Experiment gives InPH4O6 (Pbca) a volume of 9.69 Å³/atom (diffraction). Within DFT-r2SCAN, metavariscite-type InPO4·2H2O is found to have a volume of 10 Å³/atom.
C8H16Cl2S2Se in C2/c was studied in r²SCAN+rVV10, where its volume equals 10 Å³/atom.
Within DFT-r2SCAN, Au2Pd3Mn3 in Cmmm is found to have a volume of 16 Å³/atom.
Within DFT-r2SCAN, Sn2Ga4In in C2/c is found to have a volume of 24 Å³/atom.
Within r²SCAN+rVV10, AcPmNa2Se4 in P2/m is found to have a volume of 28 Å³/atom.
ScMnMgS4 in C2/c was studied in DFT-r2SCAN, where its volume equals 21 Å³/atom.
ScMg2Au in P4mm was studied in DFT-r2SCAN, where its volume equals 20 Å³/atom.
Rh4Sc3Ge in P4/mmm was studied in DFT-r2SCAN, where its volume equals 16 Å³/atom.
Within r²SCAN+rVV10, C9H12N2O3S in P-1 is found to have a volume of 9 Å³/atom.
Pt8Fe2Ta in C2/m was studied in DFT-r2SCAN, where its volume equals 15 Å³/atom.
Ga2FeSc6 in P-62m was studied in DFT-r2SCAN, where its volume equals 21 Å³/atom.
Li2GaAlTe4 in I-4 was studied in r²SCAN+rVV10, where its volume equals 30 Å³/atom.
Within r²SCAN+rVV10, Bi3TiBa3 in Cmce is found to have a volume of 41 Å³/atom.
Ir2Re in Cmcm was studied in DFT-r2SCAN, where its volume equals 14 Å³/atom.
Within DFT-r2SCAN, AcLi3P2 in P-3m1 is found to have a volume of 19 Å³/atom.
Within r²SCAN+rVV10, KTlAs2 in Pm is found to have a volume of 29 Å³/atom.
Within r²SCAN+rVV10, Rb4Zr6CCl18 in C2/m is found to have a volume of 27 Å³/atom.
Rb3PbGe2Cl9 in P-3m1 was studied in r²SCAN+rVV10, where its volume equals 30 Å³/atom.
K2Ni2CoO6 in C2/m was studied in r²SCAN+U, where its volume equals 12 Å³/atom.
In4Ag2Ba in Cmmm was studied in DFT-r2SCAN, where its volume equals 27 Å³/atom.
Ba2SrCa in P2/m was studied in DFT-r2SCAN, where its volume equals 57 Å³/atom.
Within DFT-r2SCAN, Rh5CrP in P4/mmm is found to have a volume of 14 Å³/atom.
Within DFT-r2SCAN, ScIr6Al5 in Immm is found to have a volume of 14 Å³/atom.
VCu2KCl8 in P-1 was studied in r²SCAN+rVV10, where its volume equals 24 Å³/atom.